Simulation summary

lutetium pyrosilicate (Lu2Si2O7) (P2_1/m), N_O defect (site 5 of 5), sublattice concentration 1/28
functional: DFT-HSE06
theoretical largest gap near EF: 3.038 eV
theoretical E_gap (HOMO-LUMO): 2.845 eV
total magnetization of the cell: 1 μB
maximum atom-resolved spin moment: 0.596 μB
measured: undoped Lu2Si2O7 (C2/m): optical gap 7.15 eV (10 K, exciton peak in synchrotron VUV luminescence excitation)

In3GaTeSe2S (Pm)
functional: DFT-r2SCAN
direction-averaged hole mass mh (harmonic mean): 0.272 m_0

chalcopyrite CdSnSb2, (1 1 0) surface plane, 4.6 Å thin film
functional: HISS+SOC
VBM depth below vacuum: 5.46 eV

NbAgIn2 (P4/mmm), neutral In vacancy, 32-atom cell, from the pure elements
functional: r2SCAN+D3(BJ)
energy of formation: 1.74 eV

strontium gallium tantalate (Sr2GaTaO6) (Fm-3m), neutral Va_O defect, 40-atom host supercell
functional: DFT-HSE06
theoretical largest gap near EF: 3.467 eV
theoretical E_gap (HOMO-LUMO): 3.467 eV

NaMg2AlS4 (I-42m), neutral Na vacancy, 64-atom cell
functional: BEEF-vdW
total magnetization of the cell: 0.996 μB
maximum atom-resolved spin moment: 0.114 μB

La3AlO6 (Cmc2_1), Se_O defect (site 3 of 4), sublattice concentration 1/24
functional: DFT-PBEsol
substitution energy E_sub: 3.92 eV

Mn2GeBr6 (C2/m), two-dimensional (2D) nanosheet, 2 ML
functional: r2SCAN+rVV10
CBM effective mass: 1.28 m_0

SnSi4C (Imm2)
functional: PET-MAD-S 1.6 (machine-learned potential)
bulk elastic modulus: 100 GPa

Fe5Co4Ge (C2/m), (1 0 0) surface plane, 5.7 Å thin film
functional: DFT-r2SCAN
⟨dNN⟩: 2.387 angstrom
slab thickness between the outermost nuclei: 4.514 angstrom
minimum interatomic distance: 2.363 angstrom

NbCo4Ni (F-43m), neutral Va_Nb defect, supercell size: 24 atoms, reference: pure elements
functional: AM05
remark: doubtful: it includes the strain energy of another functional's geometry
energy of formation: 4.78 eV

titanium aluminide (TiAl) (I4_1/amd), (0 0 1) surface plane, 10.9 Å thin film
functional: DFT-PBEsol
γ_surf: 1.83 J m⁻²

Ga5AlAs6 (P31m), neutral Va_Ga defect (site 1 of 2), supercell size: 36 atoms, reference: pure elements
functional: DFT-HSE06
remark: doubtful: it includes the strain energy of another functional's geometry
energy of formation: 4.25 eV

MgNbZn2 (P4/mmm), (1 1 0) surface plane, 6.2 Å thin film
functional: mBEEF
remark: doubtful
electron work function: 4.00 eV

Ca2RuH6 (Fm-3m)
functional: DFT (LDA)
theoretical smallest direct gap: 2.311 eV

In2GaP2Sb (I-4m2), (1 0 0) surface plane, 4.2 Å thin film
functional: SCAN+rVV10
remark: doubtful: it includes the strain energy of another functional's geometry
γ_surf: 0.56 J m⁻²

CmPd3 (Pm-3m), (1 1 1) surface plane, 7.1 Å thin film
functional: DFT-PBEsol
remark: not the ground state
D(E) averaged from about 0.2 eV below to about 0.2 eV above EF: 0.409 states/eV per atom
spin polarization P close to the Fermi level: 7.93 %
maximum atom-resolved spin moment: 6.646 μB

LaY3Ag2 (P4/mmm)
functional: DFT-PBEsol
D(E) averaged from about 0.2 eV below to about 0.2 eV above EF: 1.141 states/eV per atom

Li4SO (P4/mmm)
functional: DFT-PBEsol
mean clamped-ion dielectric constant: 3.663
long-wavelength refractive index n∞ averaged over polarisation directions: 1.914
linear birefringence (e-ray index minus o-ray index): 0.010

HfZrCl8 (P2)
functional: PET-OMat-S+D3(BJ) (machine-learned potential)
bulk elastic modulus: 11 GPa

LaIrSbO (P4/nmm)
functional: r2SCAN-L
D(E) averaged from about 0.4 eV below to about 0.4 eV above EF: 0.372 states/eV per atom

MoRu4Al3 (I4/mmm), neutral Mo vacancy, 32-atom cell
functional: DFT-r2SCAN
average outward displacement of the defect's nearest neighbors: -0.041 angstrom
maximum host-atom displacement: 0.089 angstrom

LaIrGe, (001) slab, slab thickness of about 10 Å, surface indexed in the ordered cell
functional: DFT-PBEsol
D(E) averaged from about 0.2 eV below to about 0.2 eV above EF: 0.601 states/eV per atom

W2MoCo3 (Pmm2), (110) surface, 8.5 Å film
functional: DFT (LDA)
remark: doubtful: it includes the strain energy of another functional's geometry
γ_surf: 2.96 J m⁻²